| Formula | Space group | Case | Theory | Remark | Result | experiment |
|---|---|---|---|---|---|---|
| tetragonal TaNbCu₃Al₃ | P4mm | substitutional Au on the Cu site (Au_Cu) (next to 2 Al, 6 Cu, 2 Nb and 2 Ta), on 1 of 12 sublattice sites | DFT-LDA | doubtful: it includes the strain energy of another functional's geometry | substitution energy -0.19 eV | - |
| Nb2Co3Cu | R-3m | neutral Cu vacancy, 24-atom cell | PBEsol+DMFT | - | largest lasting moment of a d shell in the paramagnet 0.503 μB; largest instantaneous moment of a d shell 1.771 μB | - |
| rhombohedral LaNiAl₄Ge₂ | R3̄m | - | GGA-PBEsol | - | elastic constant C33 163.1 GPa; elastic constant C44 51.98 GPa; Poisson's ratio (Hill average) 0.249; longitudinal speed of sound in a polycrystal 5.756 km/s; transverse speed of sound in a polycrystal 3.325 km/s; elastic Debye temperature 410.7 K | - |
| HfCoAs | Pnma | (010) surface, 9.4 Å film | GGA-PBEsol | - | surface energy 2.33 J/m² | - |
| monoclinic La₂HFCl₄ | C2/m | - | HSE06+D3 | - | computed band gap 5.63 eV | - |
| MnFe2Co | Pmm2 | - | GGA-PBEsol | - | bulk modulus 220 GPa | - |
| monoclinic Au₄Cu₅Zn | C2/m | - | HSEsol | - | density of states within about 0.2 eV of the Fermi level 0.224 states/eV per atom | - |
| rock-salt HfN | - | - | r2SCAN-L | - | density of states within about 0.4 eV of the Fermi level 0.290 states/eV per atom | - |
| orthorhombic Cu₂GeS₃ | Fdd2 | (010) facet, 11.2 Å thick film | GGA-PBEsol | - | computed band gap 0.47 eV | bulk Cu2GeS3 (Cc): band gap = 1.59 eV (exciton photoluminescence) |
| monoclinic ScGaO₃ | C2/c | - | HISS | - | computed smallest direct gap 6.428 eV; hole mass (harmonic mean over directions) 2.115 m_e | - |
| CuGaTe₂ | - | film, in (110) orientation,, ≈8-Å-thick layer | SCAN | - | ionization energy 4.85 eV | - |
| BeCdSe2 | I-42d | (110) surface, 4.0 Å film | PET-OMat-S (machine-learned potential) | - | surface energy 0.27 J/m² | - |
| triclinic ordered InP₀.₇₅Sb₀.₂₅ | P1 | substitutional Pb on the In site (Pb_In) (site 1 of 8), on 1 of 16 sublattice sites | DFT-LDA | doubtful: it includes the strain energy of another functional's geometry | substitution energy 1.26 eV | - |
| Ti3In | Pm-3m | (111) surface, 11.9 Å film | GGA-PBEsol | - | density of states within about 0.2 eV of the Fermi level 1.576 states/eV per atom | - |
| rhombohedral Co₂Ni₃ | R3̄m | (0001) facet, 10.0 Å thick film | r²SCAN | - | magnetic moment 1.17 μB per atom | - |
| cubic MnRu₂Sb | Fm3̄m | substitutional Sc on the Mn site (Sc_Mn), on 1 of 8 sublattice sites | r²SCAN | - | substitution energy -1.70 eV | - |
| Ga2SeS | Imm2 | sheet, 2 layers | r²SCAN | - | hole mass (harmonic mean over directions) 3.497 m_e | - |
| AlTiTaO6 | P42nm | (100) surface, 9.2 Å film | SevenNet-0 (machine-learned potential) | - | surface energy 0.89 J/m² | - |
| orthorhombic Ga₆P₂As₃Sb | Pmm2 | neutral P self-interstitial (Pᵢ), calculated in a cell of 24 atoms | r²SCAN | doubtful: a label or description may not fit the structure that was computed | largest shift of a host atom 1.624 Å | - |
| tetragonal MgZrN₂ | I4₁/amd | (110) facet, 4.7 Å thick film | HSE | - | computed smallest direct gap 1.231 eV | - |
| rhombohedral Ni₃AuSb₈ | R3̄ | (0001) facet, 3.6 Å thick film | PET-OMat-S (machine-learned potential) | - | surface energy 0.45 J/m² | - |
| tetragonal Sc₂InN₃ | P4/nmm | (100) facet, 4.8 Å thick film | MS-B86bl | doubtful: it includes the strain energy of another functional's geometry | surface energy 2.52 J/m² | - |
| tetragonal FeVO₄ | I4̄m2 | substitutional Cl on the O site (Cl_O), on 1 of 16 sublattice sites | PBE0-1/3 | doubtful | computed widest gap near the Fermi level 2.441 eV; computed gap between filled and empty levels 2.441 eV | undoped FeVO4 (phase I, P-1): band gap = 2.1 eV |
| orthorhombic Ba₃PbO₄ | Amm2 | - | MVS | - | hole mass (harmonic mean over directions) 0.479 m_e | - |